DFT results

formula; symmetry; system; measured; theory; result
TiHf2SiO8; P2/m, monoclinic; -; -; r2SCAN; "lattice constant a 4.602 Å; lattice constant b 3.035 Å; lattice constant c 9.242 Å; density 7.218 g/cm³; mean distance to the nearest neighbour 1.911 Å; β of the conventional cell 91.36 °"
In7P2As3Sb2; R3m, rhombohedral; -; -; r2SCAN; "lattice constant a 4.368 Å; lattice constant c 75.11 Å; density 5.356 g/cm³; mean distance to the nearest neighbour 2.636 Å"
Bi2TeI; R-3m, rhombohedral; -; a = 4.38 Å (XRD); r2SCAN+D3(BJ); "lattice constant a 4.381 Å; lattice constant c 55.27 Å; density 7.292 g/cm³; mean distance to the nearest neighbour 3.098 Å; shortest distance from I to its first shell of neighbours 3.277 Å; longest distance from I to its first shell of neighbours 3.277 Å"
PtRbCsH4; I-4m2, tetragonal; -; -; HSE06; "lattice constant a 6.201 Å; lattice constant c 8.443 Å; density 4.271 g/cm³; mean distance to the nearest neighbour 2.062 Å; shortest distance from Cs to its first shell of neighbours 3.091 Å; longest distance from Cs to its first shell of neighbours 3.091 Å"
Fe2Si; P-3m1; spins ferromagnetic; "Fe2Si (P-3m1): a = 3.978, c = 5.069 Å (single crystal, single-crystal X-ray diffraction); Fe2Si (phase not stated): density 7 g/cm³"; PBEsol; "lattice constant a 3.885 Å; lattice constant c 4.777 Å; density 7.435 g/cm³; mean distance to the nearest neighbour 2.360 Å"
Sn3Ag2SiAs6; P1, triclinic; -; -; r2SCAN; "lattice constant a 7.266 Å; lattice constant b 7.288 Å; lattice constant c 7.288 Å; density 5.524 g/cm³; mean distance to the nearest neighbour 2.492 Å"
double perovskite Ba2FeMoO6; Fm-3m; -; a = 8.06 Å (double perovskite); r2SCAN; "lattice constant a 8.069 Å; density 6.606 g/cm³; mean distance to the nearest neighbour 2.147 Å"
CsRbLi4As2; Pmm2; -; -; PBEsol; "lattice constant a 4.458 Å; lattice constant b 6.917 Å; lattice constant c 6.575 Å; density 3.243 g/cm³; mean distance to the nearest neighbour 2.818 Å"
alpha-mercury sulfide; -; at 0.5 gigapascals; "HgS (cinnabar, P3121) at ambient pressure: density 8.1 g/cm³; HgS (α, cinnabar, P3121) at ambient pressure: a = 4.149, c = 9.495 Å"; HSE06+D3; "lattice constant a 4.225 Å; lattice constant c 9.554 Å; density 7.847 g/cm³; mean distance to the nearest neighbour 2.371 Å; shortest distance from S to its first shell of neighbours 2.371 Å; longest distance from S to its first shell of neighbours 2.371 Å"
NbBaO3; Pm-3m, cubic; at 12 gigapascals; NbBaO3 (perovskite, Pm-3m) at ambient pressure: a = 4.085 Å (first of two samples, powder diffraction); r2SCAN; "lattice constant a 4.022 Å; density 7.101 g/cm³; mean distance to the nearest neighbour 2.178 Å; mean distance from the Nb site to its 6 nearest neighbours 2.011 Å"
NiScC2; P4/nmm, tetragonal; -; -; r2SCAN; "lattice constant a 3.347 Å; lattice constant c 7.254 Å; density 5.217 g/cm³; mean distance to the nearest neighbour 1.750 Å"
Zn2HgTe3; P1; +1.2% uniaxial strain along [001]; -; r2SCAN; "lattice constant a 4.356 Å; lattice constant b 7.673 Å; lattice constant c 10.92 Å; density 7.090 g/cm³; mean distance to the nearest neighbour 2.686 Å; shortest distance from Hg to its first shell of neighbours 2.767 Å"
Cu2O; Imma; +1% biaxial strain in the (010) plane; unstrained Cu2O (Pn-3m): density 6 g/cm³ (293 to 298 K); r2SCAN; "lattice constant a 6.685 Å; lattice constant b 7.457 Å; lattice constant c 3.183 Å; density 5.990 g/cm³; mean distance to the nearest neighbour 1.861 Å; shortest distance from O to its first shell of neighbours 1.859 Å"
Zr4SiN5; R-3m, rhombohedral; at 2 gigapascals; -; r2SCAN; "lattice constant a 3.098 Å; lattice constant c 40.30 Å; density 6.888 g/cm³; mean distance to the nearest neighbour 2.175 Å; shortest distance from N to its first shell of neighbours 2.038 Å; longest distance from N to its first shell of neighbours 2.265 Å"
tetragonal pentamolybdenum trisilicide; I4/mcm, tetragonal; -; a = 9.648, c = 4.913 Å (W5Si3 type), density 8.2 g/cm³ (D8m); r2SCAN; "lattice constant a 9.650 Å; lattice constant c 4.895 Å; density 8.217 g/cm³; mean distance to the nearest neighbour 2.508 Å; shortest distance from Si to its first shell of neighbours 2.448 Å; longest distance from Si to its first shell of neighbours 2.802 Å"
Mn3NbCd8; P3m1; at 10 GPa; -; PBEsol; "lattice constant a 5.318 Å; lattice constant c 8.488 Å; density 9.241 g/cm³; mean distance to the nearest neighbour 2.688 Å; mean distance from the Cd site to its first shell of neighbours 2.836 Å"
In3Co; P42/mnm, tetragonal; ε_[110] = +2.25%, uniaxial; unstrained In3Co (P42/mnm): a = 6.829, c = 7.094 Å (diffraction); r2SCAN; "lattice constant a 6.873 Å; lattice constant c 7.027 Å; density 8.075 g/cm³; mean distance to the nearest neighbour 2.603 Å; shortest distance from Co to its first shell of neighbours 2.581 Å; longest distance from Co to its first shell of neighbours 3.014 Å"
SnTa4C2As; P-6m2, hexagonal; -; -; r2SCAN; "lattice constant a 3.300 Å; lattice constant c 12.70 Å; density 13.06 g/cm³; mean distance to the nearest neighbour 2.354 Å; shortest distance from As to its first shell of neighbours 2.648 Å; longest distance from As to its first shell of neighbours 2.648 Å"
Fe3Ta2Zr; P4/mmm, tetragonal; without spin polarization; -; PBEsol; "lattice constant a 3.001 Å; lattice constant c 9.595 Å; density 11.93 g/cm³; mean distance to the nearest neighbour 2.599 Å"
Zn2Mg2S3Se; R3m, rhombohedral; -; -; r2SCAN; "lattice constant a 3.941 Å; lattice constant c 38.93 Å; density 3.373 g/cm³; mean distance to the nearest neighbour 2.399 Å"
CoMn2Ge; F-43m, cubic; -; a = 5.8 Å (polycrystal, powder XRD); r2SCAN; "lattice constant a 5.954 Å; density 7.597 g/cm³; mean distance to the nearest neighbour 2.578 Å"
C6F8O4; P-1, triclinic; -; -; HSE06+D3; "lattice constant a 4.489 Å; lattice constant b 5.311 Å; lattice constant c 10.02 Å; density 2.130 g/cm³; mean distance to the nearest neighbour 1.301 Å; shortest distance from O to its first shell of neighbours 1.195 Å"
Ga2Cr2SeS5; Cm, monoclinic; in the ferromagnetic phase; -; r2SCAN+rVV10; "lattice constant a 18.41 Å; lattice constant b 3.623 Å; lattice constant c 5.935 Å; density 4.051 g/cm³; mean distance to the nearest neighbour 2.312 Å; β of the conventional cell 91.69 °"
Mg7CdS6Se2; P3m1, trigonal; +2% equibiaxial strain in (0001); -; HSE06; "lattice constant a 4.154 Å; lattice constant c 26.18 Å; density 2.686 g/cm³; mean distance to the nearest neighbour 2.480 Å; shortest distance from Cd to its first shell of neighbours 2.547 Å; longest distance from Cd to its first shell of neighbours 2.561 Å"
Si6CSn4Ge; P1, triclinic; -; -; r2SCAN; "lattice constant a 5.633 Å; lattice constant b 6.892 Å; lattice constant c 8.019 Å; density 4.481 g/cm³; mean distance to the nearest neighbour 2.280 Å; shortest distance from Sn to its first shell of neighbours 2.521 Å"
Ca3Cu2O5; Immm; -0.5% biaxial strain in the (010) plane; -; r2SCAN; "lattice constant a 3.205 Å; lattice constant b 3.820 Å; lattice constant c 19.75 Å; density 4.494 g/cm³; mean distance to the nearest neighbour 2.054 Å; shortest distance from O to its first shell of neighbours 1.910 Å"
V2MoSi2; P4/mbm; -; -; r2SCAN; "lattice constant a 6.435 Å; lattice constant c 3.236 Å; density 6.294 g/cm³; mean distance to the nearest neighbour 2.432 Å"
Sn4CoPd2; C2/m, monoclinic; -1.5% equibiaxial strain in (001); -; r2SCAN; "lattice constant a 12.98 Å; lattice constant b 3.625 Å; lattice constant c 6.649 Å; density 8.928 g/cm³; mean distance to the nearest neighbour 2.597 Å; shortest distance from Pd to its first shell of neighbours 2.667 Å"
Cu8Pt; I4/mmm, tetragonal; -; -; r2SCAN; "lattice constant a 7.679 Å; lattice constant c 3.652 Å; density 10.85 g/cm³; mean distance to the nearest neighbour 2.515 Å"
CN2OSe2; P212121, orthorhombic; -; -; r2SCAN+D3(BJ); "lattice constant a 4.430 Å; lattice constant b 9.121 Å; lattice constant c 10.79 Å; density 3.259 g/cm³; mean distance to the nearest neighbour 1.530 Å; shortest distance from C to its first shell of neighbours 1.165 Å"
Sn2Pb4SeTe5; P3m1, trigonal; -; -; PBEsol; "lattice constant a 4.477 Å; lattice constant c 21.95 Å; density 7.771 g/cm³; mean distance to the nearest neighbour 3.144 Å"
PtTaSe4; P2/m, monoclinic; at 1 gigapascals; -; r2SCAN+D3(BJ); "lattice constant a 5.833 Å; lattice constant b 3.630 Å; lattice constant c 6.254 Å; density 8.676 g/cm³; mean distance to the nearest neighbour 2.543 Å; shortest distance from Ta to its first shell of neighbours 2.554 Å"